First-principles data

Sulfur substituting for oxygen (SO) (site 8 of 8) in monoclinic Mg1 O8 Sn3 Zn4 in Pm, monoclinic (1 out of 16) was studied in HSE06+D3(BJ), where its calculated largest Eg near the Fermi energy equals 2.220 eV and its calculated energy gap between occupied and unoccupied states equals 2.220 eV.
In the lab, undoped AgP2BiS6 (P-1) shows a band gap of 1.7 eV (powder, 295 K, diffuse reflectance). Se substituting for S (site 2 of 6) in AgP2BiS6 in P-1 (1 in 24) was studied in r2SCAN+D3(BJ)-ATM, where its calculated largest Eg near the Fermi energy equals 1.408 eV and its calculated energy gap between occupied and unoccupied states equals 1.408 eV.
Yttrium substituting for barium (YBa) in orthorhombic Ba1 Ca1 O2 in Pnma, orthorhombic (1 out of 8) was studied in HSE06, where its calculated largest Eg near the Fermi energy equals 3.440 eV, its calculated energy gap between occupied and unoccupied states equals 0.542 eV, its total spin moment per cell equals 1 μB and its largest atomic spin magnetic moment equals 0.064 μB.
Cd3ZnS3Te in P1 was studied in r²SCAN, where its calculated largest Eg near the Fermi energy equals 0.998 eV and its calculated energy gap between occupied and unoccupied states equals 0.998 eV.
Within M06-SX, monoclinic Cd3 Mg3 S5 Te1 in Cm, monoclinic is found to have a calculated largest Eg near the Fermi energy of 2.254 eV and a calculated energy gap between occupied and unoccupied states of 2.254 eV.
A neutral Se vacancy (site 4 of 4) in KCr5Se8 in C2/m (28-atom cell) was studied in HSE03, where its calculated largest Eg near the Fermi energy equals 0.346 eV, its calculated energy gap between occupied and unoccupied states equals 0.346 eV, its total spin moment per cell equals 32 μB and its largest atomic spin magnetic moment equals 3.611 μB.
Within HSE06, tetragonal La3 N3 O4 Si2 in I-4m2, tetragonal is found to have a calculated largest Eg near the Fermi energy of 2.208 eV and a calculated energy gap between occupied and unoccupied states of 2.208 eV.
Cadmium substituting for bismuth (CdBi) in monoclinic Bi1 S4 Sc1 Tl2 in P2/m, monoclinic (1 out of 4) was studied in r²SCAN, where its calculated largest Eg near the Fermi energy equals 0.944 eV and its calculated energy gap between occupied and unoccupied states equals 0.000 eV.
Within HSE06, monoclinic Ag2 Rb2 Se4 Th1 in C2/m, monoclinic is found to have a calculated largest Eg near the Fermi energy of 1.987 eV and a calculated energy gap between occupied and unoccupied states of 1.987 eV.
In the lab, MgO2 (Pa-3) shows an optical gap of 4.41 eV (nanostructure, UV-Vis absorption). Palladium substituting for magnesium (PdMg) in cubic magnesium dioxide in Pa-3, cubic (1 out of 16) was studied in r2SCAN+D3(BJ)-ATM, where its calculated largest Eg near the Fermi energy equals 1.820 eV and its calculated energy gap between occupied and unoccupied states equals 1.820 eV.
A neutral vacancy on the magnesium sublattice (VMg) (next to 3 S and 1 Se) in rhombohedral Cd2 Mg2 S3 Se1 in R3m, rhombohedral (simulation box of 32 atoms) was studied in AK13 (remark: doubtful: the moment doesn't fit the electron count, so bands are partly filled on this k-mesh), where its calculated largest Eg near the Fermi energy equals 3.129 eV and its calculated energy gap between occupied and unoccupied states equals 0.000 eV.
Copper substituting for palladium (CuPd) in tetragonal Ba4 P2 Pd1 in I-42d, tetragonal (1 out of 4) was studied in OFR2, where its calculated largest Eg near the Fermi energy equals 0.646 eV and its calculated energy gap between occupied and unoccupied states equals 0.000 eV.
monoclinic Ge2 Si9 Sn1 in Cm, monoclinic was studied in HSE06, where its calculated largest Eg near the Fermi energy equals 0.869 eV and its calculated energy gap between occupied and unoccupied states equals 0.869 eV.
Within r2SCAN+D3(BJ)-ATM, trigonal As12 Ca11 Lu1 Sr6 in P31m, trigonal is found to have a calculated largest Eg near the Fermi energy of 1.912 eV and a calculated energy gap between occupied and unoccupied states of 0.000 eV.
Measurements on undoped BaSi2 (Pnma) find a band gap of 1.3 eV. Chlorine substituting for silicon (ClSi) (site 1 of 3) in orthorhombic barium silicide (6.25% Cl-doped) was studied in r2SCANh, where its calculated largest Eg near the Fermi energy equals 0.781 eV, its calculated energy gap between occupied and unoccupied states equals 0.781 eV, its total spin moment per cell equals 1 μB and its largest atomic spin magnetic moment equals 0.129 μB.
Experiment gives undoped ZnSe (zincblende, F-43m) a band gap of 2.82 eV (direct). Lead substituting for zinc (PbZn) in zinc blende ZnSe (3.7% Pb-doped) was studied in r²SCAN, where its calculated largest Eg near the Fermi energy equals 0.867 eV and its calculated energy gap between occupied and unoccupied states equals 0.867 eV.
Neutral xenon at an interstitial site (Xe_{i}) in monoclinic Be1 I3 Rb1 in C2/m, monoclinic (simulation box of 30 atoms) was studied in DD-RSH-CAM, where its calculated largest Eg near the Fermi energy equals 6.056 eV and its calculated energy gap between occupied and unoccupied states equals 6.056 eV.
Measurements on SnO2 (phase not stated) find a band gap of 3.5 eV (before swift heavy ion irradiation). SnO2 in Pnma was studied in r2SCAN+rVV10, where its calculated largest Eg near the Fermi energy equals 2.138 eV and its calculated energy gap between occupied and unoccupied states equals 2.138 eV.
In experiments on undoped Br3 Hg2 Te1 (P21/c), the band gap is 2.03 eV (optical absorption edge). Within HSE06+D3(BJ), indium substituting for mercury (InHg) (4-fold site) in monoclinic Br3 Hg2 Te1 in P21/c, monoclinic (6.25% In-doped) is found to have a calculated largest Eg near the Fermi energy of 1.705 eV, a calculated energy gap between occupied and unoccupied states of 0.784 eV, a total spin moment per cell of 1 μB and a largest atomic spin magnetic moment of 0.321 μB.
rhombohedral Al1 In6 P7 in R3m, rhombohedral was studied in r2SCAN+D3(BJ), where its calculated largest Eg near the Fermi energy equals 1.337 eV and its calculated energy gap between occupied and unoccupied states equals 1.337 eV.
Within evGW@r2SCAN, monoclinic Ca1 O5 V2 in P21/m, monoclinic (remark: doubtful) is found to have a calculated largest Eg near the Fermi energy of 3.769 eV.
Neutral oxygen at an interstitial site (O_{i}) in rhombohedral Al1 B1 N1 P1 in R3m, rhombohedral (simulation box of 64 atoms) was studied in r2SCAN+rVV10, where its calculated largest Eg near the Fermi energy equals 0.953 eV and its calculated energy gap between occupied and unoccupied states equals 0.953 eV.
monoclinic Hg1 S2 Zn1 in Pm, monoclinic was studied in SCAN, where its calculated largest Eg near the Fermi energy equals 0.634 eV and its calculated energy gap between occupied and unoccupied states equals 0.634 eV.
Within HSE06, Cd2B2O5 in P-1 is found to have a calculated largest Eg near the Fermi energy of 4.315 eV and a calculated energy gap between occupied and unoccupied states of 4.315 eV.